compound  symmetry  system  method  remark  theoretical bandgap [eV]  measured
sodium lithium telluride NaLiTe<sub>2</sub>  P3m1, trigonal  -  PBEsol  -  0.00  -
intermetallic MoRu<sub>9</sub>  P-6m2, hexagonal  ε<sub>biax</sub> = -1.5% in the (0001) plane, all other strains zero  PBE  -  0.00  -
InAlN2  P3m1  -  PBE0  -  2.78  Al0.5In0.5N (alloy, wurtzite, P63mc): optical gap = 2.56 eV (film, sputtered on sapphire, degenerate n-type 10^20-10^21 cm-3, Burstein-Moss shifted)
vanadium lead sulfide VPbS<sub>2</sub>  P6<sub>3</sub>/mmc, hexagonal  -2% (11-20) biaxial strain  r2SCAN  -  0.00  -
MoWS<sub>2</sub>Se<sub>2</sub>  Cm, monoclinic  uniaxially strained by -0.8% along [010]  PBE+D3(BJ)  -  0.78  MoWS2Se2 (alloy, P63/mmc): optical gap = 1.74 eV (nanostructure, UV-Vis absorbance)
SrZrO3  Imma  -  HSE06@PBE  -  5.44  -
zirconium cobalt nickel silicide ZrCoNiSi<sub>2</sub>  I-4m2, tetragonal  -  LDA  -  0.00  -
Sr<sub>3</sub>AsSb  Pm-3m, cubic  pressure: 2 GPa  PBEsol  -  0.26  -
AlBNSb  P-6m2, hexagonal  -  PBE+D3  doubtful: the gap is so narrow that the bands may be crossed or inverted  0.13  -
zinc metasilicate  Ibam, orthorhombic  uniaxially strained by -0.75% along [100]  r2SCAN  -  4.05  -
molybdenum disulphide  -  atomically thin sheet, +3% uniaxial strain along the shortest lattice vector, other dimensions fixed  HSE06  -  2.07  -
cadmium zinc selenide CdZn<sub>2</sub>Se<sub>3</sub>  Cc, monoclinic  -  HSE06@PBE  -  1.75  -
zirconium tin platinum selenide ZrSnPtSe<sub>6</sub>  R3, rhombohedral  +1.6% (0001) biaxial strain  HSE06@PBE  -  0.88  -
α-cesium chloride  Pm-3m, cubic  pressure: 1 GPa  HSE06@PBE  -  6.58  CsCl (Pm-3m) at ambient pressure: band gap = 8.1 eV
kappa-AlFe<sub>3</sub>C  -  ε<sub>biax</sub> = -2.25% in the (110) plane, all other strains zero  PBE  -  0.00  -
niobium tungsten sulfide NbW<sub>3</sub>S<sub>8</sub>  Imm2, orthorhombic  -  r2SCAN+rVV10  -  0.00  -
Sn<sub>4</sub>GeSi<sub>3</sub>  R3m, rhombohedral  -1% (0001) biaxial strain  PBEsol  -  0.00  -
ZrHfS<sub>2</sub>Se<sub>2</sub>  P3m1, trigonal  ε<sub>biax</sub> = +2.4% in the (0001) plane, all other strains zero  r2SCANh  -  1.41  -
indium scandium oxide InScO<sub>3</sub>  R-3c, rhombohedral  -  LDA  -  1.94  -
β-AlGaO<sub>3</sub>  -  uniaxially strained by -1.5% along [010]  PBE0@PBE  -  5.67  AlGaO3 (alloy, R-3c): band gap = 6.45 eV (film, XPS energy-loss onset)
ScBaGeH  P-6m2, hexagonal  -  HSE06  doubtful: the gap is so narrow that the bands may be crossed or inverted  0.13  -
magnesium zinc oxide MgZnO<sub>2</sub>  Cm, monoclinic  -  LDA  -  2.06  Mg0.5Zn0.5O (alloy): band gap = 4.5 eV (film, metastable solid solution)
PtVS<sub>2</sub>Se<sub>2</sub>  -  atomically thin sheet, at the lattice parameters of VSnS<sub>2</sub>Se<sub>2</sub>  LDA  -  0.00  -
Hg<sub>4</sub>SeTe<sub>2</sub>S  Pm, monoclinic  Pm ordering, 46% unlike pairs  r2SCAN  -  0.00  -
GeSi<sub>11</sub>  Cm, monoclinic  -1.6% (001) biaxial strain  GLLB-SC  -  0.50  -
dipotassium sodium hexafluoroaluminate  Fm-3m, cubic  +1% (111) biaxial strain  HSE03  -  9.00  -
GePN3  Amm2  on the lattice of SnPN3  PBE0@PBE  -  2.19  -
Ge<sub>5</sub>C<sub>3</sub>  P3m1, trigonal  pressure: 12 GPa  PBEsol  -  0.00  -
aluminum molybdenum nitride AlMoN<sub>2</sub>  P-3m1, trigonal  at the lattice parameters of VMoN<sub>2</sub>  LDA  -  0.00  -
NbW3CrN5  P3m1  -  PBE  -  0.00  -
Mo<sub>2</sub>W<sub>2</sub>S<sub>5</sub>Se<sub>3</sub>  Pm, monoclinic  uniaxially strained by +2.4% along [100]  GW (G0W0 from PBE)  -  1.16  -
NbTiCN  Cm, monoclinic  -  SCAN  -  0.00  -